Computed values

When ZrMoSe3Te (P3m1) (-2.4% (0001) biaxial strain, out-of-plane dimension fixed) is calculated with r²SCAN+rVV10, the average nearest-neighbor distance is 2.638 Å, the shortest Te–neighbor distance in the first coordination shell is 2.925 Å and the longest Te bond length in the first coordination shell is 2.925 Å.

We ran RPBE on 6H-SiC (P63mc) (started as P63mc (form 2)) (remark: doubtful: it includes the strain energy of another functional's geometry) and found that its energy relative to the P63mc (form 1) phase is -0.22 meV per atom.

When BaSrZrTiO6 (P4_2/m) is calculated with DFT-PBE (remark: doubtful), the harmonic mean of the directional hole effective masses is 1.257 m0.

Experiment gives unstrained BaFI (P4/nmm) a static permittivity of 8.8. When PbFCl-type BaFI (-2.25% strain along [110], no Poisson relaxation) is calculated with DFT-PBE, the εs is 10.

We ran DFT-PBEsol on MoTi2NbN4 (P2/m) and found that its D(E) averaged from about 0.2 eV below to about 0.2 eV above EF is 0.457 states/eV per atom.

When a nanosheet of Hf3SnS8 is calculated with DFT-r2SCAN, the calculated Eg^dir is 0.518 eV.

We ran DFT (LDA) on GeSiCSn (Cm) (+0.75% biaxial strain in the (100) plane) and found that its average volume per atom is 19 Å^3/atom.

When HfNbVIrO8 (Pmmm) is calculated with PET-OMat-S (machine-learned potential), the bulk elastic modulus is 213 GPa.

We ran DFT (LDA) on NaLiV2O4 (P-3m1) and found that its harmonic mean of the directional hole effective masses is 0.910 m0.

When SnSb2Se2Te2 (R-3m) (+1.6% (0001) biaxial strain, out-of-plane dimension fixed) is calculated with DFT-r2SCAN, the D(E) averaged from about 0.2 eV below to about 0.2 eV above EF is 0.323 states/eV per atom, the elastic strain energy is 5.237 meV per atom and the mean biaxial stress (tension positive) is 1.781 GPa.

When KTi2CP (P4mm) is calculated with DFT-PBEsol, the lattice constant a is 4.030 Å, the lattice parameter c is 6.613 Å, the theoretical density is 2.750 g/cc, the average nearest-neighbor distance is 2.309 Å, the shortest C–neighbor distance in the first coordination shell is 2.081 Å and the longest C bond length in the first coordination shell is 2.081 Å.

We ran DFT-PBEsol on CdZn2In2O6 (R3m) and found that its harmonic mean of the directional hole effective masses is 1.565 m0.

We ran PBEsol+D3 on CaSO4 (F-43m) (2 GPa) and found that its electron effective mass is 0.71 m0.

When InSc2AlN4 (P-4m2) is calculated with PET-MAD-S 1.6+D3(BJ) (machine-learned potential), the average volume per atom is 14 Å^3/atom.

We ran DFT-PBEsol on a nanosheet of GeSe (in-plane uniaxial ε = +1%, ⊥ shortest lattice translation) and found that its ionization potential (IP) is 4.3 eV.

We ran GW (G0W0 from PBE) on ScInAl2N4 (Pm) and found that its calculated Eg^dir is 3.309 eV.